Computed values

Within DFT (PBEsol), orthorhombic beryllium silicon nitride (-1% biaxial strain parallel to (010)) is found to have an average volume per atom of 8 Å3/atom. In experiments on unstrained BeSiN2 (Pna21), the volume is 8.36 Å³/atom (diffraction). Within DFT (r2SCAN), W2Ru5Ni in Amm2 (-2% biaxial strain parallel to (001)) is found to have an average volume per atom of 13 Å3/atom. Pb4Zn2Se5Te in P3m1 was studied in PET-MAD-S 1.6 (machine-learned potential), where its average volume per atom equals 34 Å3/atom. PtPd2Au in P4/mmm (+3% biaxial strain parallel to (001)) was studied in PET-OMat-S (machine-learned potential), where its average volume per atom equals 16 Å3/atom. V2CoAuNi8 in P-4m2 was studied in MACE-MPA-0 (machine-learned potential), where its average volume per atom equals 12 Å3/atom. Within r2SCAN+rVV10, ZrTa2SnSe8 in P2/m is found to have an average volume per atom of 25 Å3/atom. 1T-PdSe2 in P-3m1 was studied in TM, where its average volume per atom equals 20 Å3/atom. Experimentally, PdSe2 (Pbca) has a volume of 21.20 Å³/atom (diffraction). Within DFT (PBEsol), CrRu3 in Pm-3m is found to have an average volume per atom of 13 Å3/atom.